First-principles data

When TaCoSn (F-43m) (in the unit cell of VCoSn) is calculated with PBEsol, the largest single-site spin moment (m_max) is 0.000 Bohr magnetons. When Nb8Ni3Ru (C2/m) (-2% biaxial strain parallel to (001)) is calculated with PET-OMAD-S (machine-learned potential), the ΔE vs. the undeformed cell is 8.072 meV/atom and the mean biaxial stress (tension positive) is -4.361 GPa. We ran HISS on ScPt2Zn3 (P6/mmm) and found that its volume is 16.2 A^3/atom. We ran HSE06 on YTiC (P4/nmm) and found that its electronic DOS in a window of about ±0.2 eV centered on the Fermi energy is 0.430 states/eV per atom, its G_VRH is 78.26 GPa, its Hill-averaged Young's modulus is 191.4 GPa, its elastic modulus C11 is 209.1 GPa, its elastic modulus C12 is 59.10 GPa and its elastic modulus C13 is 74.04 GPa. When Te (P3_121) (under uniaxial strain of -0.5% in the [0001] direction) is calculated with r2SCAN, the lowest ω_opt(Γ) (< 0 if imaginary) is 81.67 cm-1. We ran v2-sregTM on Y2Ni2Te (P-6m2) (+2% biaxial strain parallel to (0001)) and found that its electronic DOS in a window of about ±0.2 eV centered on the Fermi energy is 1.159 states/eV per atom. We ran HSE06 on Ge5SiN8 (F-43m) (-1.5% biaxial strain parallel to (111)) and found that its theoretical Eg^dir is 3.338 eV. When ZnHgTe2 (Pmn2_1) (under 1 GPa pressure) is calculated with PBEsol+D3(BJ), the theoretical bandgap is 0.25 eV. We ran HSE06 on CaAlAsO (P6_3mc) and found that its theoretical Eg^dir is 3.301 eV. When Cd5S3Te2 (I-4m2) (under uniaxial strain of -0.75% in the [001] direction) is calculated with PBEsol (remark: without LO-TO splitting), the highest phonon wavenumber at q = 0 (without LO–TO splitting) is 268 cm-1. We ran r2SCAN on BaYB2O6 (R-3) and found that its elastic modulus C33 is 75.51 GPa, its elastic modulus C44 is 23.97 GPa, its ν_VRH is 0.343, its longitudinal wave velocity of the polycrystalline aggregate is 5.348 km/s, its polycrystalline shear wave velocity is 2.617 km/s and its Debye characteristic temperature from elastic data is 360.1 K. We ran r²SCAN+D3(BJ)-ATM on Na3Li3TePo2 (Imm2) and found that its electron effective mass is 0.20 m0. We ran PBEsol on MgSc2ZrO6 (R3) and found that its electron effective mass is 2.02 m0. When CsInCl3 (Fm-3m) is calculated with B1WC, the theoretical Eg^dir is 2.720 eV. Experimentally, CsInCl3 (charge-ordered distorted double perovskite, I4/m) has an optical gap of 3.0 eV (300 K, optical absorbance). When GeSi5C2 (Pmm2) (under uniaxial strain of +1.2% in the [100] direction) is calculated with HSE06, the lowest ω_opt(Γ) (< 0 if imaginary) is 105.7 cm-1. We ran AM05 on CsHgBiF6 (P3) (remark: doubtful: it includes the strain energy of another functional's geometry) and found that its formation energy per atom is -2.07 eV per atom. When Hg2SnPbAs4 (I-42m) is calculated with LDA, the volume is 27.9 A^3/atom. When Ga6AlSb7 (R3m) is calculated with PET-MAD-S 1.6 (machine-learned potential), the bulk modulus B0 is 49 GPa. When ZnCdHg3STe4 (Cm) is calculated with MACE-MPA-0 (machine-learned potential), the G_VRH is 14.84 GPa, the Hill-averaged Young's modulus is 39.28 GPa, the Γ-point frequency of the computational cell's topmost phonon branch is 234.6 cm-1, the mixing energy relative to Cd2Hg3STe4 and Zn2Hg3STe4 in the Cm structure is 1.645 meV/atom, the ν_VRH is 0.323 and the longitudinal wave velocity of the polycrystalline aggregate is 2.937 km/s. We ran HSE06 on GaAlAs2 (P2/m) and found that its theoretical Eg^dir is 0.790 eV. When Ti2WIn (P4/mmm) is calculated with HSE06, the electronic DOS in a window of about ±0.2 eV centered on the Fermi energy is 0.433 states/eV per atom and the average Fermi velocity is 4.630 10⁵ m/s. We ran PET-MAD-S 1.6 (machine-learned potential) on TiTaAl6 (P4/mmm) and found that its volume is 15.6 A^3/atom. We ran r²SCAN+D3(BJ) on CsLiSnBr2Cl4 (C2) and found that its mixing energy relative to CsLiSnCl6 and CsLiSnBr6 in the P312 structure is -3.194 meV/atom. We ran r2SCAN on H-phase Ti2AlC and found that its ρ(300 K) is 11.2 μΩ·cm. In experiments on it, the resistivity is 39 μΩ cm (300 K).